HSE06 run on cubic BaSnO3 (space group Pm-3m, No. 221), Gd_Ba, dopant: Gd, 25% finished: theoretical widest gap in the density of states around EF = 2.408 eV, theoretical occupied-unoccupied gap = 0.000 eV; vs expt.: undoped BaSnO3 (perovskite, Pm-3m): band gap = 3.1 eV
evGW0@r²SCAN run on rhombohedral Cd2AlBiO6 (space group R3, No. 146) (remark: doubtful) finished: theoretical widest gap in the density of states around EF = 1.933 eV
HSE06@PBE run on Sb2S3, neutral S vacancy (3-fold site) in a sheet, 30-atom cell finished: theoretical widest gap in the density of states around EF = 1.415 eV, theoretical occupied-unoccupied gap = 1.415 eV
HSE06 run on Cd2SnSiO6 (space group R3), neutral O vacancy (next to 1 Si), 40-atom cell finished: theoretical widest gap in the density of states around EF = 2.226 eV, theoretical occupied-unoccupied gap = 2.226 eV
GW (G0W0 from r²SCAN) run on Pb4SnS5 (space group C2/m) (remark: doubtful) finished: theoretical widest gap in the density of states around EF = 0.415 eV, theoretical occupied-unoccupied gap = 0.415 eV; vs expt.: Pb0.8Sn0.2S (alloy, Pnma): band gap = 1.22 eV (295 K, diffuse reflectance)
DD-PBE0 run on monoclinic Cd2SSe (space group Cm, No. 8), S_Se^{×} (site 2 of 2), 32-atom supercell finished: theoretical widest gap in the density of states around EF = 1.893 eV, theoretical occupied-unoccupied gap = 1.893 eV
r²SCAN+D3(BJ)-ATM run on cubic HfAuAl (space group F-43m, No. 216) finished: theoretical widest gap in the density of states around EF = 0.825 eV, theoretical occupied-unoccupied gap = 0.825 eV
HSE06 run on ScIn2Al3N6 (space group Cm) finished: theoretical widest gap in the density of states around EF = 2.907 eV, theoretical occupied-unoccupied gap = 2.907 eV
vdW-DF-cx run on tetragonal GeS2 (space group P42/nmc, No. 137), Se_Ge, on 1 of 8 sublattice sites finished: theoretical widest gap in the density of states around EF = 0.916 eV, theoretical occupied-unoccupied gap = 0.916 eV; vs expt.: undoped GeS2 (amorphous): optical gap = 3.2 eV (298 K, approximate)
HSE06 run on orthorhombic TaO2F (space group Imma, No. 74), Vac_F^{×}, 32-atom supercell finished: theoretical widest gap in the density of states around EF = 3.850 eV, theoretical occupied-unoccupied gap = 0.000 eV; vs expt.: undoped TaO2F (perovskite-type with empty A site, Pm-3m): band gap = 4.1 eV (powder, diffuse reflectance)
HSE06 run on diamond-cubic Ge (space group Fd-3m), Te substituting for Ge, 1 in 32 finished: theoretical widest gap in the density of states around EF = 0.284 eV, theoretical occupied-unoccupied gap = 0.000 eV
HSE06 run on tetragonal In2Ga3Sb5 (space group I-4m2, No. 119), Vac_In^{×}, 30-atom supercell finished: theoretical widest gap in the density of states around EF = 0.237 eV, theoretical occupied-unoccupied gap = 0.000 eV; vs expt.: undoped Ga0.6In0.4Sb (alloy, F-43m): band gap = 0.4 eV (polycrystal, 300 K, electrical and optical)